- rhombohedral Al4CoAs4Se in R3m: PBEsol volume 21.8 Å³/atom
- orthorhombic AuCs2Cl in Cmcm, biaxial ε∥ = -1.2%, (001) plane: BEEF-vdW (remark: doubtful: it relaxed to a cell whose proportions differ from the given one's by over 8%) volume 46.5 Å³/atom
- chalcopyrite CuGaTe2 in I-42d, +0.75% uniaxial strain along [001]: optB88-vdW volume 29.0 Å³/atom
- tetragonal AlSc2N3 in I4/mmm, uniaxial strain ε = +1.5% along [001]: r²SCAN volume 10.6 Å³/atom
- tetragonal ordered Cd0.5Hg0.5S in P-4m2, pressurized to 2 GPa: CHGNet 0.3.0 (machine-learned potential) volume 25.7 Å³/atom
- orthorhombic AlGa3As2Sb2 in Pmm2, biaxial ε∥ = +0.8%, (100) plane: rev-vdW-DF2 (remark: doubtful: the cell isn't fully relaxed) volume 27.2 Å³/atom
- monoclinic VNb3C2Si2 in Pm: r²SCAN volume 13.4 Å³/atom
- orthorhombic ordered Ge0.125Si0.875 in Amm2: PBEsol volume 20.3 Å³/atom
- tetragonal zinc tungstate in I41/a: r2SCAN-L volume 11.2 Å³/atom; vs experiment: ZnWO4 (P2/c): volume 11.07 Å³/atom (293 K, diffraction)
- triclinic AuPSe4 in P-1: optB88-vdW volume 29.3 Å³/atom
- tetragonal InAlCu2Nb8 in P422: MACE-MPA-0 (machine-learned potential) volume 17.5 Å³/atom
- orthorhombic GaNa2I3 in Immm: WC volume 33.2 Å³/atom